DFT results

r2SCAN predicts that tetragonal Ti4Co5Zn (P4/mmm) has a density of states at the Fermi level of 0.48 per eV per atom. r2SCAN predicts that LaErS3 (P21/m) has an average volume per atom of 23.5 A^3/atom. When LaErS3 (Pnma) is measured, the volume is 23.38 Å³/atom (193 K, diffraction). r2SCAN predicts that K2Na2Sm4Ta2O13 (C2/c) has an effective mass of electrons of 0.68 m_0. r2SCAN gives trigonal PdIrTeO6 (P-31c) a T_C of 146 K, a mean-field ordering temperature of 215 K, an asymptotic Curie temperature of -112 K and a bandwidth of spin-wave excitations of 285 meV. r2SCAN predicts that orthorhombic FeRh6Ir5 (Immm) has a mean Bader atomic volume of iron of 9.7 Å³, a mean Bader atomic volume of rhodium of 13.4 Å³ and a mean Bader atomic volume of iridium of 15.2 Å³. r2SCAN predicts that triclinic AgCu2GeF8 (P-1) has a Cu atomic magnetic moment μ(Cu) of 0.42 μ_B. r2SCAN+U predicts that tetragonal K2FeP2O7 (P-421m) has a magnetic moment per atom of 0.00 Bohr magnetons per atom. r2SCAN gives monoclinic Mg2SbH (P21/m) a d_NN(Mg–H) of 1.82 angstrom and a d_NN(Mg–Sb) of 2.82 angstrom. r2SCAN+rVV10 predicts that monoclinic C7H4O3S (P21/c) has an effective electron mass in the b direction of 3.2 m_0, an electron mass 8° off the a-axis of 4.5 m_0 and an electron effective mass m_e* at 8° from the (001) normal of 9.0 m_0. r2SCAN predicts that La12Pd5In (Immm) has a density of states at the Fermi level of 0.91 per eV per atom. HSE06 predicts that monoclinic KMgNiCl6 (C2) has a calculated band gap of 1.47 eV. r2SCAN gives Hf3Mn2In (P4/mmm) a bulk modulus K of 142 GPa. r2SCAN predicts that tetragonal HfCu (P4/nmm) has an absorption cross section per unit volume of a small sphere in water from 400 to 700 nm of 10 μm²/μm³ and an absorption cross section per unit volume of a small sphere in water from 700 to 1350 nm of 5.7 μm²/μm³. r2SCAN+rVV10 shifted to the HSE06 gap predicts that triclinic C19H14IN (P-1) has a refractive index n (λ → ∞) of 1.94, a clamped-ion dielectric permittivity ε(∞) of 3.75, a n at 589 nm of 2.05, a long-wavelength Δn of 0.416, a 589 nm birefringence of 0.572 and an Abbe number of 8.3. r2SCAN gives orthorhombic ScZr2Ir (Immm) an electronic density of states N(E_F) with SO coupling of 0.77 per eV per atom and an atomisation energy per atom including spin-orbit effects of 5.93 eV atom⁻¹. r2SCAN predicts that Bi3HfNbO9 (P21) has an average volume per atom of 14.2 A^3/atom.